Simulation summary

GLLB-SC gives NiAs-type BaO (pressurized to 16 GPa) a calculated minimum direct band gap of 4.819 eV. Experiment gives BaO (NaCl type, Fm-3m) at ambient pressure a smallest direct gap of 3.98 eV (single crystal, 2 K, direct gap at X point).
r²SCAN predicts that Ba2ZnSeO6 (Fm-3m, #225) (remark: doubtful: the gap is so narrow that the bands may be crossed or inverted) has a calculated minimum direct band gap of 0.077 eV.
rVV10 gives C46H26Br6N8O12 (P-1, #2) a calculated minimum direct band gap of 1.298 eV.
PBEsol predicts that chalcopyrite CuGaS2 (I-42d, #122) (remark: doubtful) has a calculated minimum direct band gap of 0.710 eV. Measurements on CuGaS2 (I-42d) find a band gap of 2.4 eV (chalcopyrite, direct).
PBE0 gives C18H8N4S2 (C2/m) a calculated minimum direct band gap of 2.429 eV.
PBEsol gives chalcopyrite CuAlSe2 (I-42d, #122) (+1% [001] uniaxial strain) a calculated minimum direct band gap of 0.947 eV. As measured, unstrained CuAlSe2 (chalcopyrite, I-42d) has a band gap of 2.65 eV (110 K, direct).
r²SCAN predicts that BaLaCuS2Se (Cmcm) (+1.5% biaxial strain in the (100) plane) has a calculated minimum direct band gap of 1.587 eV.
r²SCAN gives Ba3RhC3N3 (P63/m) (at 4 GPa) a calculated minimum direct band gap of 1.260 eV.
MS2 gives Ga2AlAs3 (I-4m2) (+2.4% biaxial strain in the (001) plane, other dimensions held) a calculated minimum direct band gap of 0.990 eV.
LDA predicts that K2CdSiTe4 (Fmm2, #42) ((010) plane strained biaxially by +2.25%, remaining dimensions unchanged) has a calculated minimum direct band gap of 0.748 eV.
rev-vdW-DF2 predicts that C8H6O4S2W (P-1) (at 1 GPa) has a calculated minimum direct band gap of 1.801 eV.
DD-RSH-CAM gives C4H8Cl2N8Zn (P21/c, #14) (pressurized to 6 GPa) a calculated minimum direct band gap of 7.358 eV.
PBEsol gives Pd3P2O8 (P-1, #2) a calculated minimum direct band gap of 0.774 eV.
HSE06+D3(BJ) predicts that Ga4Al4TeSe7 (P3m1, #156) has a calculated minimum direct band gap of 1.851 eV.
DD-RSH-CAM predicts that CsAgAu2Se2 (C2/m, #12) (+1.6% biaxial strain parallel to (001)) has a calculated minimum direct band gap of 3.663 eV.
PBEsol+D3 predicts that KLaS2 (R-3m, #166) has a calculated minimum direct band gap of 2.722 eV.
GW (G₀W₀@HSE06) predicts that Ga2AlN3 (P3m1, #156) has a calculated minimum direct band gap of 4.381 eV. Measurements on Ga2AlN3 (alloy, P63mc) find a band gap of 4.09 eV (film, photoluminescence peak).
RS-DDH predicts that o-HfO2 (Pca21, #29) has a calculated minimum direct band gap of 6.598 eV. In the lab, HfO2 (phase not stated) shows a smallest direct gap of 5.9 eV.
HSE06 gives Ca2Ge4Se3S3 (P2/m) a calculated minimum direct band gap of 1.225 eV and a directional harmonic mean hole mass ⟨1/m_h*⟩⁻¹ of 0.230 m_0.
HSE06 gives CaHfO3 (R-3, #148) a calculated minimum direct band gap of 6.841 eV and a directional harmonic mean hole mass ⟨1/m_h*⟩⁻¹ of 1.987 m_0.
r²SCAN predicts that Ag8SF6 (R-3) has a calculated minimum direct band gap of 0.508 eV.
r2SCAN+rVV10 predicts that MgCd3S3Se (Pmmm) (-0.75% biaxial strain in the (100) plane) has a calculated minimum direct band gap of 0.531 eV.
DD-r2SCANH gives NaAgZnSnS4 (I-4, #82) (+3% biaxial strain parallel to (100)) a calculated minimum direct band gap of 2.335 eV.
vdW-DF-cx predicts that ZrMo2O8 (C2/m, #12) (-1.6% [001] uniaxial strain) has a calculated minimum direct band gap of 2.962 eV.
evGW0@r2SCAN gives SrCa2Sc4O9 (R32, #155) a calculated minimum direct band gap of 6.230 eV.
HSE06 predicts that ordered W0.75Mo0.25O3 (I4mm, #107) (-2.4% [100] uniaxial strain) has a calculated minimum direct band gap of 1.480 eV, a 50th-percentile optical transition energy of 6.761 eV, an E(ε) − E(0) of 13.18 meV atom⁻¹ and an applied uniaxial stress (σ > 0 for tension) of -12.24 GPa.
DD-RSH-CAM predicts that ordered Sr0.5Ca0.5F2 (P4/mmm, #123) (-3% biaxial strain parallel to (001)) has a calculated minimum direct band gap of 13.29 eV.
HSE06 gives In3PAs2 (Imm2, #44) a calculated minimum direct band gap of 0.687 eV. In the lab, In3PAs2 (alloy, F-43m) shows a band gap of 0.7 eV (0 K, transmission edge and photoluminescence).
r²SCAN gives ordered Si0.5Sn0.5 (P-3m1, #164) (+2% [11-20] uniaxial strain) (remark: doubtful) a calculated minimum direct band gap of 0.268 eV.
r²SCAN predicts that BiSnPS6 (R3, #146) has a calculated minimum direct band gap of 1.100 eV.
GW (G₀W₀@r2SCAN) predicts that LiBi2NbSe6 (C2/m, #12) (remark: doubtful) has a calculated minimum direct band gap of 0.831 eV.
rev-vdW-DF2 gives Hf2SnS5Se (P3m1, #156) ((0001) plane strained biaxially by +3%, remaining dimensions unchanged) a calculated minimum direct band gap of 1.368 eV.